First-principles data

When ZrSn3S3Se5 (Pm) is calculated with PET-OMat-S+D3(BJ) (machine-learned potential), the incompressibility is 35 GPa.

We ran r²SCAN on WNbS₄ (P3̄m1) (remark: doubtful) and found that its electronic DOS in a window of about ±0.4 eV centered on the Fermi energy is 0.334 states/eV per atom.

We ran GGA-PBEsol on SnCdGe₂N₄ (Cm) and found that its atomic volume is 13.5 Å³/atom.

When Pb₆SeTe₅ (C2/m) (ε_biax = -1.2% in the (100) plane) is calculated with GGA-PBE, the a is 24.11 Å, the lattice constant b is 4.537 Å, the c-axis lattice parameter is 7.874 Å, the volumetric mass density is 7.988 g cm⁻³, the mean distance to the closest neighbouring atom is 3.204 Å and the minimum first-shell coordination distance d_min of Te is 3.236 Å.

We ran PET-OMat-S (machine-learned potential) on monoclinic In₂Ge₂O₇ and found that its atomic volume is 13.5 Å³/atom. When In2Ge2O7 (C2/m) is measured, the volume is 12.54 Å³/atom (diffraction).

We ran PBE+D3(BJ) on Mo₄S₅Se₃ (P3m1) (ε_biax = -2.4% in the (0001) plane) and found that its computed minimum direct band gap is 1.406 eV.

When an atomically thin sheet of SnSeTe (biaxial in-plane strain ε = +3.6%) is calculated with LDA, the electronic DOS in a window of about ±0.2 eV centered on the Fermi energy is 0.284 states/eV per atom and the mean normal membrane stress (tension positive) is 2.191 N/m.

We ran GGA-PBEsol on Lu₃TaO₇ (C222₁) and found that its atomic volume is 12.7 Å³/atom.

We ran vdW-DF-cx on Sb2SeTe2 (R3m) (-1% uniaxial strain along [11-20]) and found that its E_strain is 0.406 meV/atom and its uniaxial tensile stress (negative in compression) is -0.519 GPa.

When Ni₃Au₃Al₂ (R3m) (external pressure of 20 GPa) is calculated with GGA-PBEsol, the computed energy gap is 0.00 eV.

When LiCaSn (P6̄m2) is calculated with r²SCAN (remark: without LO-TO splitting), the ω_max(Γ) is 347 1/cm.

When YTaO4 (Cmmm) is calculated with LDA (remark: doubtful), the conduction-band effective mass is 0.85 m0.

When GeSi₇ (R3m) is calculated with r²SCAN, the atomic volume is 20.4 Å³/atom.

We ran GGA-PBEsol on GeSiO₄ (C222₁) (+3% equibiaxial strain in (001), other strain components zero) and found that its computed energy gap is 4.28 eV.

We ran GGA-PBE on ZrTi2N3 (P-3m1) and found that its electronic DOS in a window of about ±0.2 eV centered on the Fermi energy is 0.382 states/eV per atom.

We ran HSE06@PBE on tetragonal perovskite KNbO₃ (ε_biax = +1.5% in the (001) plane) and found that its computed energy gap is 3.41 eV.